Computed values

compound & space group & experiment & method & result \\
\hline
weissbergite (TlSbS2) & P-1 & a = 6.123, b = 6.293, c = 11.838 Å (on the paper's own axes) & HSEsol & cell parameter a 6.131 Å; lattice parameter b 6.329 Å; c-axis length 11.668 Å; unit-cell parameter α 101.75 degrees; angle between the a and c axes 97.33 degrees; unit-cell parameter γ 104.59 degrees \\
K2Ce(PO4)2 & I41/amd & a = 7.032, c = 16.68 Å (diffraction) & r2SCAN+D3 & cell parameter a 6.842 Å; c-axis length 17.633 Å \\
m-lanthanum vanadate & - & b = 7.276, c = 6.724 Å (monoclinic monazite, 300 K, P21/n setting, powder XRD, on the paper's own axes) & RPBE & cell parameter a 6.826 Å; lattice parameter b 7.413 Å; c-axis length 8.585 Å; angle between the a and c axes 125.30 degrees \\
RbAuCl4 & C2/c & b = 5.902 Å (crystal structure determination, on the paper's own axes) & r2SCAN meta-GGA & cell parameter a 12.463 Å; lattice parameter b 5.905 Å; c-axis length 9.984 Å; angle between the a and c axes 101.14 degrees \\
Tl2Cu2SnS4 & Ibam & a = 5.379, b = 11.268, c = 13.413 Å (175 K, diffraction, on the paper's own axes) & DFT (PBE) & cell parameter a 5.317 Å; lattice parameter b 11.710 Å; c-axis length 13.762 Å \\
cobalt monophosphide & Pnma & a = 5.6 Å (oP8, on the paper's own axes) & r2SCANh & cell parameter a 5.010 Å; lattice parameter b 3.229 Å; c-axis length 5.509 Å \\
szomolnokite (FeSO4·H2O) & C2/c & a = 7.04, b = 7.576, c = 7.745 Å (single crystal, 113 K, single-crystal XRD, on the paper's own axes) & AM05 & cell parameter a 6.810 Å; lattice parameter b 7.866 Å; c-axis length 7.615 Å; angle between the a and c axes 115.03 degrees \\
SbTeI & C2/m & a = 13.698, b = 4.229, c = 9.191 Å (monoclinic, single crystal, single-crystal XRD, on the paper's own axes) & rev-vdW-DF2 & cell parameter a 13.794 Å; lattice parameter b 4.253 Å; c-axis length 9.267 Å; angle between the a and c axes 128.48 degrees \\